Computed values

CdMnSe2 [Cm], +0.8% biaxial strain in the (001) plane by DFT-PBEsol → largest spin moment on one atom 4.154 μB, energy relative to the unstrained cell 0.772 meV/atom, mean in-plane stress, positive in tension 0.626 GPa
CuSnSb2 [I-42d], +0.75% biaxial strain in the (001) plane by DFT (LDA) → density of states within about 0.2 eV of the Fermi level 0.518 states/eV per atom
AlB2-type CrB2 [P6/mmm], +0.5% uniaxial strain along [0001] by SevenNet-l3i5 (machine-learned potential) → energy relative to the unstrained cell 0.189 meV/atom, uniaxial stress, positive in tension 1.568 GPa
PtCo5 [P-62m] by hybrid DFT (HSE06) (remark: doubtful: it includes the strain energy of another functional's geometry) → energy of formation -0.08 eV/atom
MnBiO4 [I41/amd], spins up-up-down-down by PBEsol+SOC → largest spin moment on one atom 1.602 μB, largest orbital moment on one atom, in size 0.055 μB, energy relative to the parallel start 1.960 meV per Mn atom
VCo3 [Pm-3m], +1.6% biaxial strain in the (001) plane by DFT-PBEsol → volume 10.6 Å³/atom; vs measured: unstrained VCo3 (P6/mmm): volume = 11.21 Å³/atom (diffraction)
MoReSe4 [P-6m2] by vdW-DF-cx → density of states within about 0.2 eV of the Fermi level 0.582 states/eV per atom, spin polarisation near the Fermi level 10.27 %, largest spin moment on one atom 0.319 μB
ZrTeHI [R3m] by DFT (LDA) → energy of formation -1.08 eV/atom
C4H5F3O3 [P-1], at 3 GPa by HSE06+BSE → binding energy of the lowest direct exciton 3.850 eV, energy of the lowest bright exciton 5.446 eV, refractive index at 589 nm with excitons 1.612
BaVNiP2 [I-4m2] by DFT-PBEsol → elastic constant C13 54.34 GPa, elastic constant C33 108.2 GPa, elastic constant C44 45.55 GPa, largest spin moment on one atom 0.934 μB, magnetocrystalline anisotropy (positive for an easy axis) 0.001 meV/atom, magnetocrystalline anisotropy per volume (positive for an easy axis) 0.011 MJ/m³
MgZnS2 [P-4m2], -0.75% biaxial strain in the (001) plane by evGW0@PBEsol → theoretical band gap 4.27 eV
ordered NiSi0.25Ge0.75 [Pm], +3% biaxial strain in the (010) plane by DFT (LDA) → density of states within about 0.2 eV of the Fermi level 0.295 states/eV per atom, mean in-plane stress, positive in tension 3.157 GPa
Ba6AlPbSb [P-6] by r²SCAN-L (remark: doubtful: it includes the strain energy of another functional's geometry) → energy of formation -0.61 eV/atom
post-perovskite Al2O3, at 1.5 GPa by hybrid DFT (HSE06) → theoretical band gap 6.61 eV; vs measured: Al2O3 (phase not stated) at ambient pressure: band gap = 8.7 eV
EuPt [P63/mmc] by DFT-PBEsol → bulk modulus 80 GPa
Pt2GeSi [Pmma] by DFT (r2SCAN) → density of states within about 0.2 eV of the Fermi level 0.168 states/eV per atom
Y2Mo2C3 [C2/m] by PET-MAD-S 1.6 (machine-learned potential) → shear modulus (Hill average) 68.06 GPa, Young's modulus (Hill average) 170.9 GPa, Poisson's ratio (Hill average) 0.256, longitudinal speed of sound in a polycrystal 5.696 km/s, transverse speed of sound in a polycrystal 3.263 km/s, elastic Debye temperature 437.0 K
TaCoSi [F-43m] by DFT (r2SCAN) → median energy of the optical transitions 3.461 eV
BaK2GeSSe3 [P1], on the lattice of BaAg2GeSSe3 by DFT (r2SCAN) → mean electron mass 0.45 m_e
CdSnAsP [Ama2], C2 order with 58% unlike pairs by DFT (r2SCAN) → density 5.209 g/cm³, mean distance to the nearest neighbour 2.570 Å, lattice constant a 8.390 Å, lattice constant b 8.392 Å, lattice constant c 12.21 Å
Mg3Al2SiO8 [Cm], +1% biaxial strain in the (010) plane, other dimensions held by HLE16 → mean electron mass 0.45 m_e
MgPd4O8 [R-3m] by DFT (r2SCAN) → theoretical band gap 0.00 eV
Zn6NAsBi2 [Fm-3m] by SCAN → theoretical band gap 0.00 eV
W2TiMoS8 [P3m1], -1.6% biaxial strain in the (0001) plane by hybrid DFT (HSE06) → theoretical band gap 0.00 eV